Compound	Symmetry	Case	Theory	Remark	Result	experiment
Ag3BO3	R32, No. 155	-1.2% [0001] uniaxial strain	GGA-PBEsol	doubtful: the average over energy may be far from the value at the Fermi level itself, and can even change the other way	DOS within ~0.2 eV of EF 0.235 states/eV per atom	-
PdNi3	Pmmn, No. 59	ferromagnetically ordered	GGA-PBE	-	magnetization M 0.62 μB/atom	Ni0.75Pd0.25 (alloy, Fm-3m): saturation moment per atom 0.59 μB
ScLaSi2O7	C2, No. 5	-	SCAN	doubtful	hole effective mass (harmonic mean over directions) 2.637 mₑ	-
NaZnAs	P4/nmm	on the lattice of NaZnSb	GGA-PBEsol	-	lowest q = 0 optical phonon frequency ν_opt (minus sign if imaginary) 50.50 cm⁻¹	-
TiSi2O6	C2, No. 5	-	GGA-PBE	doubtful	CBM effective mass 5.12 mₑ	-
VMoC	P3m1, No. 156	-	GGA-PBEsol	-	DOS within ~0.2 eV of EF 0.491 states/eV per atom; average Fermi velocity 4.570 10⁵ m/s	-
ScPO4	I-4	-	PBE+D3(BJ)-ATM	doubtful	CBM effective mass 0.69 mₑ	-
Cu2Ba2PSb	P-6m2, No. 187	biaxial ε∥ = +3%, (0001) plane	GGA-PBEsol	-	strain perpendicular to the (0001) plane -2.918 %	-
MoWO6	P21, No. 4	biaxial ε∥ = +1.6%, (001) plane	GGA-PBEsol	without LO-TO splitting	ω_max(Γ) 1011 cm⁻¹	-
Al6Co5Rh	P4/mmm, No. 123	-	MACE-MPA-0 (machine-learned potential)	without LO-TO splitting	ω_max(Γ) 374 cm⁻¹	-
InS	-	2D slab, biaxially strained in plane by +0.8%	PET-OMat-S (machine-learned potential)	-	strain energy 0.975 meV per atom; average in-plane stress (tensile positive) 0.579 N/m	-
rocksalt PbSe	Fm-3m, No. 225	+1.6% strain along [110], no Poisson relaxation	GGA-PBEsol	-	lowest q = 0 optical phonon frequency ν_opt (minus sign if imaginary) 33.27 cm⁻¹	-
Pd3Ca2Ba2CdO8	P4/mmm, No. 123	-	MACE-MPA-0 (machine-learned potential)	-	atomic volume 16.2 Å^3/atom	-
AlNiAgPt	Pmmm, No. 47	-	r²SCAN	-	theoretical density 11.54 g/cm3; ⟨dNN⟩ 2.637 angstrom; lattice constant a 3.698 angstrom; unit-cell edge length b 3.760 angstrom; c lattice constant 4.021 angstrom; average distance from the Ni site to its 12 nearest neighbors 2.707 angstrom	-
ZnLiPO4	I-4, No. 82	+1% [001] uniaxial strain	GGA-PBEsol	-	hole effective mass (harmonic mean over directions) 2.717 mₑ; strain energy 0.134 meV per atom; axial stress under uniaxial loading (tensile positive) 0.459 GPa	-
AlGa3N2P2	Cm, No. 8	shear strain of +2.25% between the [010] and [100] directions	GGA-PBEsol	-	⟨dNN⟩ 2.046 angstrom; minimum distance from N to its nearest neighbors 1.877 angstrom; longest N–X distance (X = first-shell neighbor) 2.109 angstrom	-
BaCaTi2O6	Fm-3m	-1.2% biaxial strain in the (001) plane	GGA-PBEsol	-	theoretical density 5.172 g/cm3; ⟨dNN⟩ 2.105 angstrom; minimum distance from Ba to its nearest neighbors 2.738 angstrom; longest Ba–X distance (X = first-shell neighbor) 2.766 angstrom; strain perpendicular to the (001) plane 0.799 %	-
In3PSb2	Imm2	+0.75% uniaxial strain along [100]	GGA-PBEsol	-	atomic volume 31.4 Å^3/atom	-
GaAlO3	R3c, No. 161	biaxial ε∥ = +3.6%, (0001) plane	LDA	-	strain energy 35.99 meV per atom; mean in-plane stress (negative in compression) 17.52 GPa	-
InAl3N4	R-3m, No. 166	20 GPa	GGA-PBE	-	computed band gap Eg 3.32 eV	-
Ge3N4	P31c, No. 159	-	GGA-PBE	-	CBM effective mass 0.24 mₑ	-
Mo3WC4	Pmm2, No. 25	(001) biaxial strain, ε∥ = +2.4%, ε⊥ = 0	r²SCAN	-	⟨dNN⟩ 2.225 angstrom; minimum distance from C to its nearest neighbors 2.217 angstrom; longest C–X distance (X = first-shell neighbor) 2.248 angstrom	-
Ruddlesden-Popper TiSr2O4	-	biaxial ε∥ = -1%, (110) plane	GGA-PBE	-	lattice constant a 3.918 angstrom; c lattice constant 12.55 angstrom; theoretical density 4.949 g/cm3; ⟨dNN⟩ 2.112 angstrom; minimum distance from Ti to its nearest neighbors 1.959 angstrom; longest Ti–X distance (X = first-shell neighbor) 1.992 angstrom	unstrained TiSr2O4 (I4/mmm): a = 3.885, c = 12.59 Å (powder diffraction), density 4.7 g/cm³
wurtzite MgSe	-	-	GGA-PBEsol	-	lattice constant a 4.219 angstrom; c lattice constant 6.783 angstrom; theoretical density 3.280 g/cm3; ⟨dNN⟩ 2.569 angstrom; minimum distance from Mg to its nearest neighbors 2.569 angstrom; longest Mg–X distance (X = first-shell neighbor) 2.576 angstrom	a = 4.145, c = 6.723 Å (hexagonal); MgSe (phase not stated): density 4.268 g/cm³